Calculated properties

orthorhombic MgGeN2 (space group Pna21); DFT (PBE); computed largest E_g near the Fermi energy: 3.080 eV; computed HOMO-LUMO energy gap ΔE_HL: 3.080 eV; vs experimental value: MgGeN2 (Pna21): band gap 4.28 eV (film, optical transmittance)
Ga4AlP3As2 (space group Cm), neutral P-on-As antisite, 30-atom cell; r2SCAN meta-GGA; computed largest E_g near the Fermi energy: 1.635 eV; computed HOMO-LUMO energy gap ΔE_HL: 1.635 eV
ordered In0.5Ga0.5AlO3 (space group R3), substitutional silicon on the aluminum site (site 2 of 2), substitution level 1/8; vdW-DF-C09; computed largest E_g near the Fermi energy: 2.870 eV; computed HOMO-LUMO energy gap ΔE_HL: 0.000 eV
ScGe2SbTe5 (space group P3m1), neutral antimony vacancy defect, cell size N_atoms = 36; HSE06 hybrid DFT (remark: doubtful: the moment doesn't fit the electron count, so bands are partly filled on this k-mesh); computed largest E_g near the Fermi energy: 0.641 eV; computed HOMO-LUMO energy gap ΔE_HL: 0.000 eV; net spin magnetic moment per cell: 2.497 μ_B; largest atomic spin magnetic moment: 0.195 μ_B
β-InSe (space group P63/mmc); r2SCAN+D3(BJ); computed largest E_g near the Fermi energy: 0.867 eV; computed HOMO-LUMO energy gap ΔE_HL: 0.867 eV; vs experimental value: band gap 1.34 eV (as the energy of the lowest free exciton, at 17 K, by optical absorption, on a single crystal)
MgCd2SeTe2 (space group P3m1), neutral tellurium vacancy defect (next to 4 Cd), cell size N_atoms = 24; DFT (PBE); computed largest E_g near the Fermi energy: 1.105 eV; computed HOMO-LUMO energy gap ΔE_HL: 1.105 eV
BiSbSeTe2, nanosheet; HSE06@PBE; computed largest E_g near the Fermi energy: 1.292 eV; computed HOMO-LUMO energy gap ΔE_HL: 1.292 eV
BeZn3S4 (space group R3m), neutral antisite zinc on the beryllium sublattice, cell size N_atoms = 32; HSE06@PBE; computed largest E_g near the Fermi energy: 3.757 eV; computed HOMO-LUMO energy gap ΔE_HL: 3.757 eV